{"formula": "cubic perovskite KTO", "case": "initial space group: Pm-3m", "xc": "DFT-PBEsol", "remark": "without LO-TO splitting", "highest zone-center phonon [cm-1]": 533, "lab value": "highest zone-centre phonon = 838 cm⁻¹ (cubic perovskite, 295 K, infrared reflectance)"}
{"formula": "PtTe2", "sg": "P-3m1", "xc": "SCAN+rVV10", "volume [Å³/atom]": 23.9, "lab value": "volume = 24.43 Å³/atom (diffraction)"}
{"formula": "Zn4CdSe4Te", "sg": "R3m", "xc": "GAM", "remark": "without LO-TO splitting", "highest zone-center phonon [cm-1]": 207}
{"formula": "alpha-quartz SiO2", "sg": "P3221", "xc": "DFT-PBEsol", "elastic constant C44 [GPa]": 52.52, "longitudinal speed of sound in a polycrystal [km/s]": 5.650, "transverse speed of sound in a polycrystal [km/s]": 3.916, "elastic Debye temperature [K]": 540.6, "lab value": "C44 = 58 GPa (α-quartz, single crystal, approximately constant field), longitudinal speed of sound = 6.04 km/s (quartz), transverse speed of sound = 4.09 km/s (295 K, Voigt-Reuss-Hill average of measured elastic constants), Debye temperature = 570 K (α-quartz, 298 K, from elastic constants)"}
{"formula": "Ru3Pt3GeSi2", "sg": "P-62m", "xc": "hybrid DFT (HSE06)", "formation energy [eV/atom]": -0.43}
{"formula": "CrAuS2", "sg": "R-3m", "case": "under biaxial strain of -1% in the (10-10) plane", "xc": "PBEsol+DMFT", "calculated band gap [eV]": 1.10}
{"formula": "HfBiCuS4", "sg": "Imma", "xc": "DFT-PBEsol", "remark": "doubtful: the gap is so narrow that the bands may be inverted", "electron effective mass [m_e]": 0.30}
{"formula": "RhIrMo2", "sg": "I4/mmm", "xc": "DFT-PBEsol", "lowest optical phonon at the zone centre (negative if imaginary) [cm⁻¹]": 145.7, "resistivity from phonons at 300 K (in the basal plane) [μΩ cm]": 6.559, "resistivity from phonons at 300 K (along c) [μΩ cm]": 6.977, "electron-phonon coupling constant λ": 0.349, "electrons' mean free path at 300 K [nm]": 13.28}